rock-salt HgTe in Fm-3m, started as P3121
functional: rSCAN
remark: doubtful: the cell's symmetry or starting geometry may have kept it from a lower structure
atomic volume: 28.5 Å3/atom
expt.: HgTe (F-43m): volume = 33.50 Å³/atom (diffraction)

LaAgZn in P-6m2
functional: vdW-DF
atomic volume: 25.3 Å3/atom